[DFT (PBEsol)] Zr2SiGeO8 (I-4m2, tetragonal): volume per atom = 11.3 Å³ per atom
[r2SCAN+rVV10] TiNiSi (P-62m): volume per atom = 12.9 Å³ per atom [lab value: TiNiSi (Pnma): volume = 13.19 Å³/atom (diffraction)]
[HISS] PbSnO3 (Cmcm): volume per atom = 13.9 Å³ per atom [lab value: PbSnO3 (Fd-3m): volume = 15.39 Å³/atom (diffraction)]
[DFT (LDA)] zinc-blende ZnS: volume per atom = 18.7 Å³ per atom [lab value: volume = 19.09 Å³/atom (diffraction)]
[hybrid DFT (HSE06)] SbAlO2S (P4mm, tetragonal): volume per atom = 14.6 Å³ per atom
[PET-OMAD-S (machine-learned potential)] Pb3Sn2S4Se (R3m, rhombohedral), under biaxial strain of -1.6% in the (0001) plane: volume per atom = 25.1 Å³ per atom
[TM] ScIr2In (Fm-3m, cubic): volume per atom = 16.4 Å³ per atom
[r2SCAN+rVV10] Zr4S3SeTe4 (P3m1, trigonal): volume per atom = 27.7 Å³ per atom
[PET-MAD-S 1.6 (machine-learned potential)] Mg3ZnSe4 (R-3m, rhombohedral): volume per atom = 20.1 Å³ per atom
[SevenNet-0 (machine-learned potential)] Ba2AlAsO6 (Fm-3m, cubic): volume per atom = 12.5 Å³ per atom
[PET-OMAD-S (machine-learned potential)] TaIr (P4/mmm, tetragonal), +1.5% axial strain in the [100] direction: volume per atom = 15.7 Å³ per atom [lab value: unstrained TaIr (Pmma): volume = 15.47 Å³/atom (diffraction)]
[hybrid DFT (HSE06)] Ag2HgGeSe4 (I-42m): volume per atom = 26.7 Å³ per atom